Computed values

Q: What does GGA-PBEsol give for InGa₂Al₃P₆ in Pmm2 (remark: without LO-TO splitting)?
A: The highest zone-center phonon frequency is 446 cm⁻¹.

Q: What does r2SCAN meta-GGA give for Co₂NiAl in P4/mmm (-3% uniaxial strain along [110]) (remark: without LO-TO splitting)?
A: The highest zone-center phonon frequency is 393 cm⁻¹.

Task: estimate the GGA-PBEsol result for In3PAs2 in Imm2 (remark: without LO-TO splitting).
Answer: highest zone-center phonon frequency 307 cm⁻¹

In experiments on unstrained PdSe2 (orthorhombic puckered pentagonal layered, Pbca), the highest zone-centre phonon is 271.5 cm⁻¹ (300 K, Raman).
Task: estimate the rev-vdW-DF2 result for 1T-palladium diselenide in P3̄m1 (+1% uniaxial strain along [0001]) (remark: without LO-TO splitting).
Answer: highest zone-center phonon frequency 221 cm⁻¹

Task: estimate the PET-MAD-S 1.6+D3(BJ) (machine-learned potential) result for Na4RaP2 in R-3m (remark: without LO-TO splitting).
Answer: highest zone-center phonon frequency 257 cm⁻¹

Task: estimate the SG4 result for CsHg4P2As in P4/mmm (remark: without LO-TO splitting).
Answer: highest zone-center phonon frequency 193 cm⁻¹

Q: What does rVV10 give for ZrVS₃Se in P3m1 (on the lattice of ZrSnS3Se) (remark: without LO-TO splitting)?
A: The highest zone-center phonon frequency is 306 cm⁻¹.

Q: What does r2SCAN meta-GGA give for PbHg₂TeSSe in P2₁ (on the lattice of CdHg2TeSSe) (remark: without LO-TO splitting)?
A: The highest zone-center phonon frequency is 317 cm⁻¹.

Task: estimate the GGA-PBEsol result for InGaAl₄P₂As₄ in Cm (on the lattice of InGaAl4P2Sb4) (remark: without LO-TO splitting).
Answer: highest zone-center phonon frequency 344 cm⁻¹

Q: What does GGA-PBEsol give for LaPdGeN in P4/nmm (remark: without LO-TO splitting)?
A: The highest zone-center phonon frequency is 635 cm⁻¹.

Task: estimate the HSE06 hybrid DFT result for Ba₃MgO in Pm3̄m (+2% biaxial strain in the (001) plane, other dimensions held) (remark: without LO-TO splitting).
Answer: highest zone-center phonon frequency 141 cm⁻¹

Task: estimate the rVV10 result for gallium(I) iodide in C2/m (remark: without LO-TO splitting).
Answer: highest zone-center phonon frequency 298 cm⁻¹

Task: estimate the PET-OMat-S (machine-learned potential) result for BeNa₂SnS₄ in I4̄ (remark: without LO-TO splitting).
Answer: highest zone-center phonon frequency 508 cm⁻¹

Task: estimate the MACE-MPA-0 (machine-learned potential) result for K₂YO₆Br in Fm3̄m (remark: without LO-TO splitting).
Answer: highest zone-center phonon frequency 662 cm⁻¹

Task: estimate the r2SCAN meta-GGA result for Cs₂PbCl₂At₂ in I4/mmm (+2% uniaxial strain along [110], other dimensions held) (remark: without LO-TO splitting).
Answer: highest zone-center phonon frequency 97 cm⁻¹

Q: What does PET-OMAD-S (machine-learned potential) give for SnPbGe₂ in P4̄m2 (remark: without LO-TO splitting)?
A: The highest zone-center phonon frequency is 210 cm⁻¹.

Task: estimate the r2SCAN meta-GGA result for RbBa2TaO5 in Immm (+1.6% biaxial strain in the (010) plane) (remark: without LO-TO splitting).
Answer: highest zone-center phonon frequency 672 cm⁻¹

Task: estimate the GGA-PBEsol result for Y2Co2Cu in Immm (remark: without LO-TO splitting).
Answer: highest zone-center phonon frequency 219 cm⁻¹

Task: estimate the r2SCAN meta-GGA result for RhAg2CuAl4 in P3m1 (remark: without LO-TO splitting).
Answer: highest zone-center phonon frequency 358 cm⁻¹

Task: estimate the GGA-PBEsol result for YSc3O8 in Cm (+1.6% biaxial strain in the (010) plane, other dimensions held) (remark: without LO-TO splitting).
Answer: highest zone-center phonon frequency 907 cm⁻¹

Q: What does HSE06 hybrid DFT give for In₃Ga₂P₄Sb in Cm (+1.5% shear strain between [100] and [010]) (remark: without LO-TO splitting)?
A: The highest zone-center phonon frequency is 360 cm⁻¹.

Measurements on unstrained SnSb2Te4 (rhombohedral septuple-layer, R-3m) find a highest zone-centre phonon of 162.4 cm⁻¹ (single crystal, 300 K, Raman).
Q: What does DFT-LDA give for SnSb₂Te₄ in R3̄m (+1.2% biaxial strain in the (0001) plane) (remark: without LO-TO splitting)?
A: The highest zone-center phonon frequency is 162 cm⁻¹.

Q: What does PET-OMat-S+D3(BJ) (machine-learned potential) give for ZnHg₅Se₂Te₄ in Cm (at 2 GPa) (remark: without LO-TO splitting)?
A: The highest zone-center phonon frequency is 186 cm⁻¹.

Task: estimate the r2SCAN meta-GGA result for YScIn₂N₄ in C2/m (+1.2% biaxial strain in the (001) plane) (remark: without LO-TO splitting).
Answer: highest zone-center phonon frequency 594 cm⁻¹

Q: What does r2SCAN meta-GGA give for Ca₂HfZrSbP₃ in Pm (-1% biaxial strain in the (001) plane) (remark: without LO-TO splitting)?
A: The highest zone-center phonon frequency is 320 cm⁻¹.

Q: What does HSE12 give for Sr₂PdCuN in P4/mmm (remark: without LO-TO splitting)?
A: The highest zone-center phonon frequency is 613 cm⁻¹.

Task: estimate the GGA-PBEsol result for PbGe₄ in R3m (remark: without LO-TO splitting).
Answer: highest zone-center phonon frequency 260 cm⁻¹

Q: What does r2SCAN meta-GGA give for Mg3HgSe4 in P-43m (+1.6% biaxial strain in the (111) plane) (remark: without LO-TO splitting)?
A: The highest zone-center phonon frequency is 293 cm⁻¹.

Task: estimate the PET-OMat-S (machine-learned potential) result for NbMnFeSn in F4̄3m (remark: without LO-TO splitting).
Answer: highest zone-center phonon frequency 252 cm⁻¹

Task: estimate the r2SCAN meta-GGA result for orthorhombic beryllium silicon nitride in Pna2₁ (at 2.5 GPa) (remark: without LO-TO splitting).
Answer: highest zone-center phonon frequency 962 cm⁻¹

Q: What does HSE06 hybrid DFT give for BeCd₃Se₄ in I4̄2m (remark: without LO-TO splitting)?
A: The highest zone-center phonon frequency is 450 cm⁻¹.

Q: What does GGA-PBEsol give for hexagonal trilithium phosphide (at 3 GPa) (remark: without LO-TO splitting)?
A: The highest zone-center phonon frequency is 525 cm⁻¹.